Crystal & Space group & Case & Functional & Remark & Result & expt. \\
\hline
TiWSi$_{4}$ & Amm2 & under biaxial strain of -2.4% in the (001) plane & DFT-PBE & - & volume 13.8 Å³ per atom & - \\
CsLaTe$_{2}$ & R$\bar{3}$m & - & MACE-MPA-0+D3(BJ) (machine-learned potential) & - & bulk modulus B$_{0}$ 27 GPa & - \\
Nb$_{4}$TaC$_{2}$N$_{3}$ & P$\bar{6}$m2 & - & rSCAN & - & volume 11.2 Å³ per atom & - \\
PbTi$_{2}$ZrO$_{6}$ & R32 & - & DFT-PBEsol & - & density of states within about 0.2 eV of the Fermi energy 0.462 states/eV per atom; electron spin polarization in an energy window around E$_{F}$ 61.13 %; maximum atom-resolved spin moment 0.852 Bohr magnetons & - \\
ordered Nb$_{0.5}$Ta$_{0.5}$CrN & P4mm & - & DFT (r2SCAN) & doubtful: the average over energy may be far from the value at the Fermi level itself, and can even change the other way & density of states within about 0.2 eV of the Fermi energy 0.359 states/eV per atom & - \\
CaPbSn$_{2}$O$_{6}$ & Amm2 & pressurized to 4 GPa & DFT-PBE & doubtful & direction-averaged hole mass m$_{h}$ (harmonic mean) 1.401 m₀ & - \\
γ-GaSe & R3m & - & PBE+D4 & - & calculated bandgap 0.77 eV & band gap 2.1 eV (Photoluminescence) \\
Ti$_{4}$Ir$_{5}$Ni & P4/mmm & - & MACE-MPA-0 (machine-learned potential) & without LO-TO splitting & highest-frequency Γ mode without LO–TO splitting 297 cm⁻¹ & - \\